Q: What does GFN1-xTB (tight binding) give for Bi₄InSe₇ (space group P3̄m1, trigonal) (-2% biaxial strain in the (0001) plane)?
A: The cell volume per atom is 25 A^3/atom.

Q: What does r2SCAN give for L10 IrTi (-2.4% uniaxial strain along [001])?
A: The cell volume per atom is 15 A^3/atom.
As measured, unstrained IrTi (P4/mmm) has a volume of 15.21 Å³/atom (diffraction).

Q: What does PBEsol give for VSrSbO₆ (space group P1̄, triclinic) (P-1 order with 33% unlike pairs)?
A: The onset energy of strong light absorption (abs. coeff. 10/μm) is 3.002 eV, the power reflection coefficient at 589 nm is 16.66 %, the optical constant n at 589 nm is 2.379, the extinction coefficient at 589 nm is 0.000, the optical constant n at 193 nm is 1.906 and the extinction coefficient at 193 nm is 1.060.

Task: estimate the vdW-DF-cx result for C₁₆H₂₈CuN₂O₂ (space group C2/c, monoclinic).
Answer: largest on-site spin moment 0.496 μB

Task: estimate the r2SCAN result for NaAgF2 (space group Pmma).
Answer: me* 0.47 mₑ

Task: estimate the PBEsol result for Sn₂InCo₉ (space group P3̄m1, trigonal) (on the lattice of Co9AuSn2).
Answer: N(E) within ~0.4 eV of EF 1.327 states/eV per atom, spin polarization around the Fermi energy -68.06 % and largest on-site spin moment 1.695 μB

Q: What does HSE06 give for Nb₂FeCa₃O₉ (space group P3̄m1, trigonal)?
A: The largest on-site spin moment is 3.638 μB.

Task: estimate the HSE06 result for Al₆ScMg (space group P4/mmm, tetragonal) (-1% biaxial strain in the (001) plane).
Answer: calculated band gap 0.0 eV